First-principles data

Formula, Symmetry, System, Functional, Remark, CBM depth below vacuum [eV], observed
SnPt2S6, -, "Se substituting for S (next to 1 Pt and 2 Sn) in a sheet, 1 in 18", GGA-PBEsol, doubtful, 4.64, -
ordered InSe0.5S0.5, R3m, "2D sheet, 4 layers", HSE06@PBE, doubtful, 4.99, -
Mg2Si, Fm-3m, "(110) surface, 11.2 Å film", RPBE, -, 3.52, -
(11-20)-oriented α-GeTe surface, -, 12.5 Å film, revPBE, -, 3.81, "GeTe (R3m): electron affinity 4.2 eV (2e+20 carriers per cm³, from Al-Al2O3-GeTe junction, tunnelling)"
In5GaSe6, Cm, "2D sheet, 1 layer", HSE06@PBE, doubtful, 4.02, -
GaS, R-3m, "2D sheet, 3 layers", HSE06@PBE, -, 3.55, -
SnO2, -, "slab cut parallel to the (100) plane, about 12 Å thick, with S for the outermost O", r²SCAN, -, 6.25, -
(100)-oriented YScInN3 surface, C2/m, 14.7 Å film, r²SCAN, -, 2.36, -
AuBr, P4_2/ncm, "2D sheet, 4 layers", PBE+D3(BJ), -, 3.72, -
hexagonal GeSb2Te4, R-3m, "sheet, 2 layers", LDA, -, 3.66, -
Pb2ZrTiO6, Amm2, "(010) surface, 4.0 Å film", r²SCAN, -, 3.44, -
(001)-oriented Cu4TiS4 surface, I-42m, 5.2 Å film, GGA-PBEsol, -, 4.28, -
Pb2SSe, R-3m, "(11-20) surface, 4.3 Å film", LDA, -, 3.53, -
HfO2, -, "(001) film, about 10 Å thick, with Se for the outermost O", GGA-PBE, -, 4.53, -
(11-20)-oriented RbTiPBr2 surface, P-6m2, 4.2 Å film, GGA-PBE, -, 2.68, -
(110)-oriented LaSO surface, Cmce, 10.7 Å film, BLYP+D3(BJ), -, 1.23, -
α-cristobalite SiO2, P41212, "(100) surface, 5.0 Å film", GGA-PBE, -, 2.23, SiO2 (phase not stated): electron affinity 0.9 eV
Cd2SnO4, -, "slab cut parallel to the (010) plane, about 10 Å thick", HSE06, -, 4.83, -
(11-20)-oriented TiSiC2 surface, P3m1, 8.0 Å film, PW91, -, 3.47, -
BiIr2NbS8, Pmn2_1, "2D sheet, 2 layers", r²SCAN+D3(BJ)-ATM, doubtful, 5.66, -
(11-20)-oriented MgIn2HfO6 surface, P-3m1, 7.0 Å film, HSE06@PBE, -, 3.68, -
(100)-oriented PbMgO2 surface, P4/nmm, 9.6 Å film, GGA-PBE, -, 3.57, -
ordered In0.5Ga0.5Se, P3m1, "2D sheet, 3 layers", PBE+D3(BJ), doubtful, 4.49, -
HgZnS2, P3m1, "(11-20) surface, 5.9 Å film", GGA-PBEsol, -, 4.16, -
Sb2STe2, R3m, "2D sheet, 2 layers", r²SCAN+rVV10, doubtful, 3.87, -
(10-10)-oriented wurtzite GaN surface, P6_3mc, 11.2 Å film, LDA, -, 4.51, "electron affinity 4.06 eV ((10-10) face, scanning tunnelling spectroscopy in vacuum)"
InAl2As3, Imm2, "(010) surface, 18.7 Å film", GGA-PBE, -, 4.25, -
cubic diamond (C), -, "(111) facet, 6.2 Å film, hydrogen-capped", GGA-PBE, -, 0.94, -
(010)-oriented ordered TaAs0.5P0.5 surface, Imm2, 3.4 Å film, GGA-PBE, -, 4.74, -
ZrSSe, P3m1, "sheet, 5 layers", LDA, doubtful, 5.71, -
hexagonal La2O3, P-3m1, "(0001) surface, 6.2 Å film", PBE+D3(BJ), -, 1.80, La2O3 (P-3m1): electron affinity 1.9 eV
δ-GaSe, -, "2D sheet, 4 layers", HSE06+D3(BJ), -, 3.73, GaSe (phase not stated): electron affinity 3.35 eV